With PET-OMat-S (machine-learned potential), we obtain for ZrCo₆Ge₄Si₂ in P-6m2, hexagonal (biaxial ε∥ = +3%, (0001) plane) a strain energy per atom of 22.97 meV/atom and a mean biaxial stress (tension positive) of 8.857 GPa. Calculations on Ti₂ZnN in P6₃/mmc, hexagonal (+1.12% shear, axes [0001] and [11-20]) with r2SCAN meta-GGA yield an average nearest-neighbor distance of 2.249 angstrom, a shortest center-to-vertex distance in the Zn coordination polyhedron of 2.787 angstrom and a largest Zn–ligand distance in the first coordination shell of 3.008 angstrom. Calculations on BaPbHgO2Cl2 in Cm (on the lattice of BaPbHgO2Br2) with DFT-LDA yield a CBM effective mass of 0.81 m_0. With HSE06 hybrid DFT, we obtain for Cs₄CdZnGe₂ in C2/m, monoclinic a theoretical Eg of 0.82 eV. With HISS, we obtain for Sr₂AsBr in R-3m, rhombohedral a theoretical Eg of 2.32 eV. With DFT (PBEsol), we obtain for LaNi2S4 in I41/a (spins ferromagnetic) a maximum spin magnetic moment on a single atom of 0.273 μ_B. Calculations on Pr₂Zr₂O₅S₂ in I4/mmm, tetragonal (under an applied pressure of 5 GPa) with PET-OMat-S+D3(BJ) (machine-learned potential) yield a mean atomic volume of 16.9 Å³/atom. With HSE06+D3(BJ), we obtain for C24H18N6 in P-1 (at 1 GPa) a theoretical Eg of 0.49 eV. With DFT (PBEsol), we obtain for Cr3Pt4Cu in P4/mmm (remark: not the ground state) a DOS within ~0.2 eV of EF of 0.907 states/eV per atom, a spin polarization near EF of 19.71 %, a Voigt–Reuss–Hill shear modulus of 146.2 GPa, an E_Hill of 370.7 GPa, a C11 of 547.7 GPa and a C12 of 87.15 GPa. With r2SCAN meta-GGA, we obtain for Ta₃Nb₂Ru₃ in Cmmm, orthorhombic a mean atomic volume of 16.2 Å³/atom. Calculations on HgSnBi₂ in P4/mmm, tetragonal with r2SCAN+SOC yield a DOS within ~0.4 eV of EF of 0.472 states/eV per atom. With HISS+SOC, we obtain for Nb6NiAg in Pm-3 a theoretical Eg of 0.00 eV. Calculations on CdSn₂S₃ in I4/mmm, tetragonal (chemically ordered, I4mm) with rev-vdW-DF2 yield a mean atomic volume of 23.4 Å³/atom. Calculations on CoW in Pm-3m with DFT-LDA (remark: not the ground state; doubtful) yield a mean atomic volume of 12.6 Å³/atom. In the lab, Zn3P2 (P42/nmc) shows a volume of 18.59 Å³/atom (diffraction). With r2SCAN meta-GGA, we obtain for tetragonal Zn₃P₂ a mean atomic volume of 18.2 Å³/atom. With HSE03, we obtain for SrCo₂O₃ in Cmmm, orthorhombic (+1.12% shear, axes [001] and [010]) (remark: doubtful) a magnetization M of 0.60 μB/atom. With PBEsol+D3(BJ), we obtain for Mg₂SiGeP₂As₂ in P1, triclinic (P1 atomic arrangement with 58% mixed pairs) a CBM effective mass of 0.56 m_0. Calculations on Co₆IrPt in P4/mmm, tetragonal with TM yield a theoretical Eg of 0.00 eV. Calculations on YLuCl₂Br₄ in C2, monoclinic with B1WC yield a theoretical minimum direct energy gap of 5.344 eV. Calculations on SnO₂ in Fd-3m, cubic (uniaxial ε_[110] = -3.6%, ε⊥ = 0) with DFT (PBEsol) yield a strain energy per atom of 11.28 meV/atom and a uniaxial normal stress (compression negative) of -6.644 GPa. Calculations on LaGaSbBi in C222₁, orthorhombic with r2SCAN-L (remark: doubtful: it includes the strain energy of another functional's geometry) yield a formation enthalpy of -0.72 eV atom⁻¹. With DFT (PBEsol), we obtain for In₆WO₁₂ in R-3, rhombohedral (+2.4% biaxial strain parallel to (10-10), zero out-of-plane strain) a CBM effective mass of 0.22 m_0. With PET-MAD-S 1.6+D3(BJ) (machine-learned potential), we obtain for C52H46O4 in P-1 (at 4 GPa) a lowest ω_opt(Γ) (< 0 if imaginary) of 40.71 cm-1. Calculations on YTaN₂ in P3m1, trigonal (P3m1 atomic arrangement with 38% mixed pairs) with HSE06 hybrid DFT yield a theoretical Eg of 0.00 eV.